- trigonal Pb₂SnSeTe₂ (P3m1), (11-20)-oriented surface, d_slab = 8.9 Å: r²SCAN surface energy σ 0.24 J m⁻²
- trigonal Nb₂CSe₂ (P-3m1), freestanding sheet, 1L: HSEsol (remark: doubtful) vacuum work function 5.26 eV
- tetragonal LaIn₆ (P4/nbm): MS-PBEl (remark: doubtful: it includes the strain energy of another functional's geometry) ΔEf -0.31 eV atom⁻¹
- tetragonal TiPtO₄ (I4₁md): HSEsol calculated band gap Eg 2.26 eV
- tetragonal AgCl (silver monochloride) (P4₂/mnm), (100)-oriented surface, d_slab = 7.1 Å: HSE06 calculated band gap Eg 2.99 eV [expt.: bulk AgCl (Fm-3m): band gap 3.0 eV]
- tetragonal Hf₂Rh₂In (P4/mbm), (101)-oriented surface, d_slab = 10.3 Å: HSEsol vacuum work function 3.72 eV
- orthorhombic Cd₃HgSeS₃ (Amm2): Stillinger-Weber (force field) Hill-averaged shear modulus GH 34.39 GPa, polycrystalline Young's modulus (Hill) 86.56 GPa, highest zone-center phonon frequency of the computed cell 368.9 cm⁻¹, E_mix (ref. Cd₃HgS₄ and Cd₃HgSe₄, both Amm2) 6.830 meV atom⁻¹, νH 0.259, polycrystalline longitudinal sound velocity 4.276 km/s
- Pb2CdSeTe2 (C2/m), (110) surface, 4.2 Å film: HISS calculated band gap Eg 2.22 eV